PBE predicts that NbS8Ti2V in Pmmm (+4.5% [010]/[100] shear strain) has a density of states N(E) averaged over approximately EF ± 0.4 eV of 0.474 states/eV per atom, a spin polarization P close to the Fermi level of 31.02 %, a maximum atom-resolved spin moment of 0.849 Bohr magnetons, an elastic strain energy of 6.182 meV/atom and a shearing stress (τ) of 2.253 GPa.
PBEsol predicts that As2GaIn3N2 in P-4m2 (biaxially strained by -1% in the (100) plane) has a lattice constant c of 21.74 Å, a calculated density of 6.230 g/cm³, a mean nearest-neighbor separation of 2.262 Å, a shortest center-to-vertex distance in the N coordination polyhedron of 2.095 Å, a longest N–neighbour distance in the first coordination sphere of 2.225 Å and a lattice strain Δd/d0 of the (100) planes of 1.271 %.
PBEsol predicts that Pd5SeZn in P4/mmm (remark: without LO-TO splitting) has a highest phonon wavenumber at q = 0 (without LO–TO splitting) of 231 cm-1.
vdW-DF2 predicts that B6Ba2MgO12 in R-3 (remark: doubtful: it includes the strain energy of another functional's geometry) has an E_form of -3.04 eV per atom.
SCAN predicts that GeRu in F-43m (remark: doubtful: it includes the strain energy of another functional's geometry) has a ΔE (vs. P213 phase) of 764.6 meV/atom.
PBEsol predicts that wurtzite MgTe has an elastic stiffness constant C33 of 56.31 GPa, an elastic stiffness constant C44 of 9.79 GPa, a ν_VRH of 0.362, a speed of sound (longitudinal, polycrystalline) of 3.684 km s⁻¹, a shear sound speed (polycrystalline) of 1.714 km s⁻¹ and an elastic-constant Debye temperature TD of 178.5 K.
r2SCAN gives GeO4Si in C2 (fixed SnSiO4 cell) a theoretical smallest valence-to-conduction band gap at the same k-point of 4.844 eV.
PET-OMAD-S (machine-learned potential) predicts that NbReS2Se2 in R3m (remark: doubtful: it includes the strain energy of another functional's geometry) has an E_form of -0.62 eV per atom.
PBEsol predicts that CuGaS2 in P63/mmc has an E_form of -0.39 eV per atom.
PBEsol gives Ba2O6SnZr in P4/mmm a volume per atom of 14.3 A^3/atom.
CHGNet 0.3.0 (machine-learned potential) predicts that BaCaOSe in P4/mmm has a volume per atom of 25.4 A^3/atom.
HSE06@PBE predicts that a sheet of NbReS6W (ΔL/L0 = +1% along the in-plane direction orthogonal to a shortest lattice vector, other dimensions clamped) (remark: doubtful: the step to a band edge, which was taken from another method's bands, may not hold here) has a theoretical electronic band gap of 1.81 eV.
MACE-MPA-0 (machine-learned potential) predicts that Fe2Co2Pt in R3m has an incompressibility of 184 GPa.
PBEsol predicts that AgYSi2O6 in P4/mmm (at 4 GPa) has a volume per atom of 9.1 A^3/atom.
r2SCAN gives Ru4Ge3Si in R3 a lattice constant a of 6.849 Å, a lattice constant c of 8.277 Å, a calculated density of 9.634 g/cm³, a mean nearest-neighbor separation of 2.425 Å, a shortest center-to-vertex distance in the Ge coordination polyhedron of 2.442 Å and a longest Ge–neighbour distance in the first coordination sphere of 3.031 Å.
MACE-MPA-0 (machine-learned potential) gives hcp Mg (at p = 4 GPa) a volume per atom of 20.9 A^3/atom. Measurements on Mg (P63/mmc) at ambient pressure find a volume of 23.79 Å³/atom (diffraction).
PBE0@PBE predicts that Hf3O8Zr in P-42m has a theoretical electronic band gap of 7.12 eV.
PBE+D3 gives hexagonal close-packed Li (biaxially strained by +3.6% in the (11-20) plane) (remark: without LO-TO splitting) a highest phonon wavenumber at q = 0 (without LO–TO splitting) of 312 cm-1.
r²SCAN+D3(BJ)-ATM gives AsBBa3O3 in P63/mmc a theoretical electronic band gap of 1.84 eV.
PBEsol gives a sheet of BrINbO (under an in-plane biaxial strain of +0.75%) an elastic strain energy of 0.994 meV/atom and a mean in-plane stress (σxx + σyy)/2 (negative in compression) of 0.665 N/m.
PBE gives Pb2STe in R-3m (biaxially strained by +1.5% in the (0001) plane) a lattice strain Δd/d0 of the (0001) planes of -1.542 %.
PBE+D3(BJ) gives ReS2Se2W in P-6m2 (at p = 6 GPa) a relative volume variation of -8.648 %.
EAM (force field) predicts that Co9Fe in Amm2 (at p = 1.5 GPa) has a volume per atom of 11.1 A^3/atom.
rSCAN gives ZrGe3O8 in C222 (on the lattice of ZrTi3O8) a theoretical smallest valence-to-conduction band gap at the same k-point of 2.362 eV.
PBEsol gives Co2ZrSi2 in I4/mmm (-1% biaxial strain in the (001) plane) a lattice strain Δd/d0 of the (001) planes of 0.740 %.
rev-vdW-DF2 gives MoSe4Sn in P-6m2 (biaxially strained by -1% in the (0001) plane) a density of states N(E) averaged over approximately EF ± 0.2 eV of 0.353 states/eV per atom, an elastic strain energy of 1.262 meV/atom and a ⟨σ∥⟩ (tension positive) of -1.202 GPa.
PBEsol predicts that CdCuO2 in P-4m2 has an elastic-constant Debye temperature TD of 303.6 K.
PBE gives Ge4S7Se in R3m (remark: doubtful: the gap is so narrow that the bands may be crossed or inverted) a theoretical electronic band gap of 0.11 eV.
BLYP predicts that Zr3Si3Sb8 in P-6 (remark: doubtful: it includes the strain energy of another functional's geometry) has an E_form of 0.32 eV per atom.
PBEsol predicts that GeSi in P3m1 (at p = 1 GPa) (remark: without LO-TO splitting) has a highest phonon wavenumber at q = 0 (without LO–TO splitting) of 482 cm-1. Experiment gives Si0.5Ge0.5 (diamond-type random alloy, Fd-3m) a highest zone-centre phonon of 490 cm⁻¹ (film, 300 K, Raman scattering).
AM05 predicts that BrCaSb in Fdd2 has a volume per atom of 30.8 A^3/atom.
PBE predicts that CaO6PbTi2 in P4mm (at p = 5 GPa) has a hole effective mass (harmonic mean over directions) of 0.854 mₑ.